DFT results

r2SCAN gives LiCoV3O8 (C2/m) a largest on-site spin moment of 2.620 Bohr magnetons. GFN1-xTB (tight binding) gives Ge-IV a V/N of 22.6 Å3/atom. Experiment gives Ge (Fd-3m) a volume of 22.64 Å³/atom (298 K, diffraction). PET-OMAD-S (machine-learned potential) predicts that YSc4InN6 (Cm) (biaxial ε∥ = -1%, (100) plane) has a V/N of 11.7 Å3/atom. PBE predicts that an atomically thin sheet of VSe2 (-3% uniaxial strain along the shortest lattice vector) has a mean nearest-neighbour distance of 2.481 Å, a thickness t measured between outermost atomic centres of 3.190 Å, a smallest first-neighbour distance of vanadium of 2.481 Å, a largest V–ligand distance in the first coordination shell of 2.505 Å and a resulting in-plane strain in the transverse direction of 0.560 %. PBE0@PBE predicts that SrPbZr2O6 (I-42m) (uniaxially strained by +3% along [100]) has a computed bandgap energy of 5.36 eV. vdW-DF-cx predicts that an atomically thin sheet of SnI2 has an ionization potential (IP) of 5.70 eV. PBE predicts that Hf3ZrO8 (P-42m) (-1% biaxial strain in the (001) plane) has a V/N of 11.1 Å3/atom. rev-vdW-DF2 gives K2Ca2Cl5Br (Cmmm) a V/N of 31.5 Å3/atom. SevenNet-l3i5 (machine-learned potential) gives CsKHCl (P4mm) a ΔEf of -1.05 eV atom⁻¹. PBE predicts that W2Ag (P-3m1) has a V/N of 16.5 Å3/atom. PBEsol predicts that CoPtPdZn (Pmm2) (biaxial ε∥ = -2%, (100) plane) (remark: doubtful: it includes the strain energy of another functional's geometry) has a ΔE vs. the undeformed cell of -5.900 meV atom⁻¹. PBE+D3(BJ) predicts that InVTe4 (P-6m2) (AFM, alternating (0001) planes) has a V/N of 26.4 Å3/atom. PBEsol gives TiZrO4 (I41/a) a mass per unit volume of 5.288 g/cm³, a mean nearest-neighbour distance of 1.895 Å, an a-axis length of 4.949 Å, a length of lattice vector c of 10.41 Å and a min. NN distance for Ti of 1.846 Å. When TiZrO4 (orthorhombic, Pbcn) is measured, the density is 5.15 g/cm³ (theoretical density from unit cell). r2SCAN gives TaRuIrCo (Pmmm) a V/N of 13.8 Å3/atom. PBEsol predicts that Ti2VC3 (I4/mmm) has an a-axis length of 2.997 Å, a length of lattice vector c of 12.68 Å, a mass per unit volume of 5.330 g/cm³ and a mean nearest-neighbour distance of 2.087 Å. revTPSS predicts that ZrVSi2 (Pmc21) (with the lattice vectors of ZrTiSi2) has a DOS near EF (about ±0.2 eV) of 0.664 states/eV per atom.